an independent-particle absorption spectrum (r2SCAN, shifted to HSE06's gap) run on orthorhombic lanthanum cadmium scandium oxide LaCdScO₄ (Pnma) finished: refractive index at 589 nm, if that lies below the direct gap = 2.13, calculated height of the onset of absorption above the band gap = 0.17 eV, birefringence at 589 nm = 0.069, refractive index at 589 nm = 2.13
r2SCAN+U run on monoclinic potassium gallium vanadium oxide KGaV₂O₇ (P2₁) finished: volume = 17.7 Å³ per atom
HSE06 with spin-orbit coupling where it matters, at 300 K run on ZnAs2Cl2 (R-3m) finished: density-of-states mass of the electrons in HSE06 = 2.17 mₑ
r2SCAN+rVV10 run on Na2ThBr6 (Pnnm) finished: shear modulus = 6 GPa, Young's modulus = 17 GPa
DFT (r2SCAN) run on rhombohedral barium calcium aluminum oxide Ba₂CaAl₂O₆ (R3̄m) finished: net magnetic moment = 0.00 μB per atom
Boltzmann equation in r2SCAN run on cubic AcHO (F4̄3m), temperature: 300 finished: mean lattice thermal conductivity in r2SCAN at 300 K = 22.6 W/(m K), lattice thermal conductivity in its worst direction at 300 K by the Boltzmann equation in r2SCAN = 22.64 W/(m K), ratio of the best direction's lattice thermal conductivity to the worst's at 300 K by the Boltzmann equation in r2SCAN = 1.00, mean width of the phonons, as a share of their frequency, at 300 K by the Boltzmann equation in r2SCAN = 2.09 %, share of the lattice thermal conductivity that is tunnelling between modes at 300 K by the Boltzmann equation in r2SCAN = 0.48 %
r2SCAN+U run on BaLu2MnO5 (Pnma), temperature: 300 finished: share of the heat-carrying phonons' scattering that is by four-phonon collisions at 300 K by the Boltzmann equation in r2SCAN+U = 5.7 %, free path beyond which half of the heat is carried at 300 K by the Boltzmann equation in r2SCAN+U = 43.0 nm
optB86b-vdW run on CsNa8Br (Amm2) finished: volume = 40.0 Å³ per atom
r2SCAN+U run on monoclinic potassium vanadium oxide KVO₂ (C2/m) finished: bulk modulus = 119 GPa
DFT (r2SCAN) run on 3C-Ag finished: volume = 17.3 Å³ per atom [expt.: volume = 17.05 Å³/atom (293 K, diffraction)]
isotropic Eliashberg theory in PBEsol run on orthorhombic V₂Cr₂SiB₆ (Cmmm) finished: superconducting temperature by isotropic Eliashberg theory = 0.0 K
PBEsol+DMFT at 600 K with no U on the anions run on orthorhombic iron platinum oxide FePt₃O₆ (Cmmm), double counting: following, bands: pbesol, kelvin: 600, wavelength: 633 finished: gap of the paramagnet in DMFT's optics = 0.5 eV, reflectance at 633 nm by DMFT = 35 %, absorption coefficient at 633 nm by DMFT = 20.1 per μm, photon energy at which an insulator's absorption reaches 5 per μm by DMFT = 0.8 eV, solar absorptance of an insulator's 200 nm film by DMFT = 86 %
QSGW with the vertex run on trigonal Cs₃Li₂ScCl₂F₆ (P3̄m1) finished: band gap by QSGW with the vertex = 9.41 eV, least direct gap by QSGW with the vertex = 9.41 eV
hybrid DFT (HSE06) run on rhombohedral scandium indium sulfide ScInS₂ (R3̄m) finished: least vertical distance from the electrons' band to the next, near its edge, in HSE06, up to 5 eV = 0.55 eV, limited density-of-states mass of the electrons in HSE06 = 1.50 mₑ
DFT (r2SCAN) run on orthorhombic Ta-Nb-Cd compound TaNb₆Cd₇ (Amm2) finished: net magnetic moment = 0.00 μB per atom
hybrid DFT (HSE06) run on monoclinic KNaCaSiS₄ (P2₁), temperature: 300 finished: lattice thermal conductivity along c at 300 K by the Boltzmann equation in HSE06 = 0.66 W/(m K)
Boltzmann equation in r2SCAN run on monoclinic Eu₂SiO₄, temperature: 300 finished: mean width of the phonons, as a share of their frequency, in r2SCAN at 300 K = 3.4 %, share of the lattice thermal conductivity that is tunnelling between modes at 300 K by the Boltzmann equation in r2SCAN = 18.00 %
Boltzmann equation in r2SCAN+rVV10 run on monoclinic copper cadmium phosphide Cu₂CdP₈ (C2/c) (remark: without scattering by electrons; metallic, and in good metals electrons carry most of the heat; the lattice part leaves out scattering by electrons, so may be too high) finished: ratio of the best direction's lattice thermal conductivity to the worst's at 300 K by the Boltzmann equation in r2SCAN = 1.57, lattice thermal conductivity in its worst direction at 300 K by the Boltzmann equation in r2SCAN = 0.83 W/(m K), mean lattice thermal conductivity at 300 K by the Boltzmann equation in r2SCAN = 1.01 W/(m K)
Boltzmann equation in PET-MAD, on a structure that the potential relaxed and DFT didn't run on cubic beryllium scandium thorium oxide Be₃Sc₂Th₃O₁₂ (Ia3̄d), temperature: 300 finished: share of the lattice thermal conductivity that is tunnelling between modes at 300 K by the Boltzmann equation in a learned potential = 10.67 %, share of the heat-carrying phonons' scattering that is by four-phonon collisions at 300 K by the Boltzmann equation in a learned potential = 2.8 %, free path beyond which half of the heat is carried at 300 K by the Boltzmann equation in a learned potential = 247.9 nm, lattice thermal conductivity along a at 300 K by the Boltzmann equation in a learned potential = 7.59 W/(m K), lattice thermal conductivity along b at 300 K by the Boltzmann equation in a learned potential = 7.59 W/(m K), lattice thermal conductivity along c at 300 K by the Boltzmann equation in a learned potential = 7.59 W/(m K)
DD-r2SCANH with spin-orbit coupling run on orthorhombic Rb₂SnCl₂F₂ (Pnma) finished: excess of the least direct gap over the band gap by DD-r2SCANH = 0.00 eV
r2SCANh run on tetragonal cadmium antimonide CdSb₂ (P4₁2₁2) finished: net magnetic moment = 0.00 μB per atom
phonons alone in r2SCAN, at 300 K run on LiPtAl2 (Fm-3m) finished: mean free path of electrons at 300 K in r2SCAN = 18.8 nm
DFT (r2SCAN) run on cubic lithium scandium iridium phosphide LiScIrP (F4̄3m) finished: shear modulus = 53 GPa, Young's modulus = 141 GPa
r2SCAN+rVV10 run on cubic magnesium arsenide Mg₃As₂ (Ia3̄) finished: net magnetic moment = 0.00 μB per atom